First-principles data

Calculations on ZrReS4 [P-6m2] with vdW-DF yield a DOS near E_F (about ±0.2 eV) of 0.515 states/eV per atom and a highest spin moment of any atom of 0.000 μ_B.

Calculations on ScAsO4 [#88] with MACE-MPA-0 (machine-learned potential) yield an elastic tensor component C44 of 37.43 GPa, a VRH Poisson's ratio of 0.334, an aggregate compressional wave velocity V_P of 7.003 km/s, a S-wave velocity of the polycrystalline material of 3.497 km/s and a θ_D from elastic constants of 528.2 K.

With DFT (r2SCAN), we obtain for Ga2AlAs3 [#186] a m_h* (harmonic average over directions) of 0.189 m₀.

With DFT (PBE), we obtain for Sc7InN8 [#166] (remark: doubtful: the gap is so narrow that the bands may be inverted) a m_h* (harmonic average over directions) of 0.388 m₀.

With PBE+D3(BJ), we obtain for W4S5Se3 [#8] a volume per atom of 18.3 Å3/atom.

Calculations on MnCo4Ni3 [#115] (-1.6% equibiaxial strain in (100)) with MEAM (force field) yield a volume per atom of 11.0 Å3/atom.

Calculations on Cu2PbO2 [#15] with revPBE yield a calculated bandgap of 0.67 eV. Experimentally, Cu2PbO2 (C2/c) has a band gap of 1.7 eV (powder, optical measurement).

Calculations on Cd3PbTe4 [#38] with hybrid DFT (HSE06) yield a calculated bandgap of 0.61 eV.

With PBE+U, we obtain for Mg2MnAlO5 [Ima2] a formation energy per atom of -2.77 eV per atom.

Calculations on CsLuSn2O6 [#121] with mBJ yield a calculated bandgap of 2.17 eV.

Calculations on InGa5Sb2As4 [#6] with DFT (PBEsol) yield a volume per atom of 25.5 Å3/atom.

With PBE+U, we obtain for Mg3Zn2O5 [#166] (under 4 GPa pressure) a m_h* (harmonic average over directions) of 1.321 m₀.

Calculations on Hg2ZnS2Se [#156] (-3% [1-100] uniaxial strain, lateral dimensions fixed) with PET-OMat-S (machine-learned potential) yield an E(ε) − E(0) of 5.657 meV per atom and a uniaxial stress (tension positive) of -2.355 GPa.

Calculations on an atomically thin sheet of IrRuCl6 (+2% uniaxial strain along the shortest lattice vector) with PW91 yield a net spin moment of 0.12 μ_B/atom.

Calculations on InGaN2 [#115] with WC yield a calculated bandgap of 0.22 eV. In the lab, In0.5Ga0.5N (alloy, wurtzite, P63mc) shows a band gap of 1.75 eV (film, 295 K, optical absorption).

Calculations on Cs2AgBiCl6 double perovskite [Fm-3m] (-3.6% biaxial strain in the (111) plane, other dimensions held) with DFT (PBE) yield an electron effective mass of 0.38 m₀.